Computed values

## Ba₃Sr₃Bi₂SbCl₃ in #8
HSE06 hybrid DFT results
calculated band gap: 1.55 eV

## MgAgPdAl₂ in #2
SOGGA results
calculated band gap: 0.00 eV

## Cs₂LiIrBr₆ in #164, (112̄0) surface plane, 7.4 Å film
r2SCAN meta-GGA results
calculated band gap: 2.20 eV

## chalcopyrite ZnSnN₂, (110) surface plane, 5.0 Å film
AM05 results
calculated band gap: 0.70 eV

## Mg2Ir2Si in P4/mbm, (100) surface, 12.2 Å film
rev-vdW-DF2 results
calculated band gap: 0.00 eV

## Sr₂CaIr in #62
HSE06 hybrid DFT results
calculated band gap: 0.00 eV

## AgCd₂GaSe₄ in #121
HISS results
calculated band gap: 1.80 eV
observed: AgCd2GaSe4 (Pmn21): band gap 1.7 eV (293 K, optical absorption edge)

## Ga₈Te₅SeS₂ in #6
GW (G0W0 from r2SCAN) results
calculated band gap: 1.46 eV

## WMo₂S₆ in #8, atomically thin sheet, 4 layers
HSE06+D3(BJ) results
calculated band gap: 1.39 eV

## CsNaPH in #156, (112̄0) surface plane, 15.2 Å film
HISS results
calculated band gap: 1.76 eV

## In₂AlP₃ in #36
r2SCAN meta-GGA results
calculated band gap: 1.73 eV

## HfZr₂N in #36, (100) surface plane, 4.8 Å film
GGA-PBEsol results
calculated band gap: 0.00 eV

## Mg₆NiO₈ in #225
HSE06 hybrid DFT results
calculated band gap: 3.31 eV

## Mg₂MnIBr₅ in #8
HSE06 hybrid DFT results
calculated band gap: 4.42 eV

## CdCl₂ in #166
rev-vdW-DF2 results
calculated band gap: 3.26 eV
observed: band gap 6.4 eV (single crystal, near-normal-incidence reflectance)

## HgZn2Se2Te in P3m1
r2SCAN+rVV10 results
calculated band gap: 0.43 eV

## CsCrTe2 in C2/m
GGA-PBEsol results
calculated band gap: 0.55 eV

## Pt₂Cu₅ in #15, (001) surface plane, 6.8 Å film
HSE06 hybrid DFT results
calculated band gap: 0.00 eV

## Mn₃Co, thin (0001)-oriented layer, about 8 Å thick
HSE06 hybrid DFT results
calculated band gap: 0.00 eV

## orthorhombic BiMnO₃
HSE06 hybrid DFT results
calculated band gap: 0.00 eV
observed: BiMnO3 (monoclinic distorted perovskite, C2/c): band gap 0.9 eV (powder, soft X-ray emission and absorption)

## WMoCrC₃ in #156, (112̄0) surface plane, 7.1 Å film
HSE06 hybrid DFT results
calculated band gap: 0.00 eV

## Ag5Te2Se in C2/c, (010) surface, 13.4 Å film
HSE03 results
calculated band gap: 0.00 eV

## ReAl₁₂ in #204, (001) surface plane, 11.2 Å film
HSE12s results
calculated band gap: 0.00 eV

## HfTa₂N in #129, (100) surface plane, 9.8 Å film
HSE06 hybrid DFT results
calculated band gap: 0.00 eV

## MnHgTe₂ in #166, (112̄0) surface plane, 3.8 Å film
HSEsol results
calculated band gap: 1.56 eV

## SrMgH₄ in #36, (010) surface plane, 6.6 Å film
sX-LDA results
calculated band gap: 3.51 eV

## LaZnPO in P4/nmm, (101) surface, 3.6 Å film
r2SCAN+D3(BJ) results
calculated band gap: 2.13 eV
observed: bulk LaZnPO (P4/nmm): band gap 1.5 eV (approximate)

## Sc₃Pd₂Al₃Si in #189
r2SCAN+SOC results
calculated band gap: 0.00 eV

## Mg₅Pt₆Al in #71, (001) surface plane, 6.2 Å film
HSE06 hybrid DFT results
calculated band gap: 0.00 eV

## KBiO₂ in #15, (100) surface plane, 6.4 Å film
HSE06 hybrid DFT results
calculated band gap: 3.39 eV

## Heusler ZrCu₂In, (110) surface plane, 6.7 Å film
SG4 results
calculated band gap: 0.00 eV

## Y5Ir4Ni in P4/mmm, (110) surface, 7.1 Å film
GAM results
calculated band gap: 0.00 eV